Calculated properties

Formula, Symmetry, Case, expt., Functional, Remark, Result
CoRhNi2Cu2, Pmm2, 1 + 1 superlattice, -, PET-OMat-S (machine-learned potential), -, incompressibility 182 GPa
HfSSe, P3m1, -, -, PET-MAD-S 1.6+D3(BJ) (machine-learned potential), -, mean atomic volume 24 Å^3/atom
tetragonal ordered Al₀.₅Ga₀.₅P, P4̄m2, superlattice with a 1 + 1 repeat, -, revPBE, -, hole effective mass mh* harmonically averaged over directions 0.285 m_e
HfTiWMoSi4, Pm, 2 + 2 superlattice, -, DFT-PBE, -, electronic density of states near the Fermi level (within about 0.4 eV) 0.503 states/eV per atom
monoclinic AuCuPd, P2/c, superlattice with a 2 + 2 repeat, -, PET-OMat-S (machine-learned potential), -, incompressibility 146 GPa
tetragonal BaCuO₂SrTe, P4mm, superlattice with a 1 + 1 repeat, -, WC, -, electronic density of states near the Fermi level (within about 0.4 eV) 0.294 states/eV per atom
orthorhombic Li₂Rb₂SSe, Pmm2, superlattice with a 3 + 3 repeat, -, DFT-PBEsol, -, hole effective mass mh* harmonically averaged over directions 1.026 m_e
monoclinic Cd₂MgSe₄Zn, Pm, superlattice with a 1 + 1 repeat, -, GLLB-SC, -, hole effective mass mh* harmonically averaged over directions 0.395 m_e
zincblende aluminium phosphide, -, -, "Knoop hardness = 500 kgf/mm², or 4.9 GPa (zincblende, 300 K), Debye temperature = 687 K (300 K)", DFT-r2SCAN, -, estimated Vickers hardness (empirical correlation) 7.854 GPa; polycrystalline P-wave velocity 8.261 km/s; polycrystalline shear wave velocity 4.706 km/s; θD from the mean sound velocity 569.1 K
trigonal Hg₄SSe₂Te, P3m1, superlattice with a 1 + 1 repeat, -, DFT-PBEsol, -, E_form -0.2 eV atom⁻¹
tetragonal CoCu₂Ni, P4mm, -, -, DFT-PBE, -, computed energy gap 0.0 eV
rhombohedral AlAsGaP, R3m, superlattice with a 1 + 1 repeat, -, DFT-PBEsol, -, ρ 3.915 g/cm^3; avg. NN distance rNN 2.387 Å; unit cell dimension a 3.931 Å; unit cell dimension c 19.26 Å; mean Al–neighbor distance (4 nearest neighbors) 2.410 Å; mean Ga–neighbor distance (4 nearest neighbors) 2.406 Å
NbMoN2, P-3m1, -, -, DFT-PBE, -, electronic density of states near the Fermi level (within about 0.4 eV) 0.403 states/eV per atom
trigonal ordered In₀.₅Ga₀.₅Sb, P3m1, -, -, MACE-MPA-0 (machine-learned potential), -, E_form -0.1 eV atom⁻¹
InGaS2, -, "sheet, two layers, turned 180°, S over Ga", -, PBE+D3, -, computed energy gap 1.5 eV
GaInSSe, -, "nanosheet, bilayer, one layer rotated by 180°, Se directly above Ga", -, PBE+D3(BJ), -, unit cell dimension a 3.804 Å; avg. NN distance rNN 2.513 Å; vertical distance between the top and bottom atoms 13.15 Å; interlayer separation d (center to center) 8.103 Å
trigonal PdSeTe, P3m1, -, -, SevenNet-l3i5 (machine-learned potential), -, mean atomic volume 23 Å^3/atom
monoclinic Ge₂SSe₂Sn₂Te, Pm, superlattice with a 2 + 2 repeat, -, GLLB-SC, -, hole effective mass mh* harmonically averaged over directions 0.383 m_e
WO₂ (tungsten dioxide), -, "nanosheet, bilayer, parallel stacking, O above a hollow site", -, DFT-PBE, -, ionisation energy 6.3 eV
cubic Laves phase HfNi₂, -, -, a = 6.906 Å (diffraction), DFT-PBE, -, unit cell dimension a 6.927 Å; ρ 11.82 g/cm^3; avg. NN distance rNN 2.590 Å; mean Ni–neighbor distance (6 nearest neighbors) 2.449 Å
rhombohedral Mo₂S₂SeTe, R3m, superlattice with a 2 + 2 repeat, -, PBE+D3(BJ), -, elastic stiffness c44 22.78 GPa; Poisson's ratio (Hill) 0.217
BiSSbTe₂, -, "nanosheet, two monolayers in the same orientation, tellurium above sulfur", -, PBE+D3(BJ), doubtful, electron affinity χ 4.3 eV
trigonal Br₃Cl₃LaY, P3, superlattice with a 2 + 2 repeat, -, DFT-PBEsol, -, ρ 4.466 g/cm^3; avg. NN distance rNN 2.869 Å; unit cell dimension a 7.648 Å; unit cell dimension c 8.425 Å; mean Cl–neighbor distance (3 nearest neighbors) 2.891 Å; mean Br–neighbor distance (3 nearest neighbors) 3.015 Å
orthorhombic Cd₃SSe₂, Imm2, -, -, RPBE, -, hole effective mass mh* harmonically averaged over directions 0.249 m_e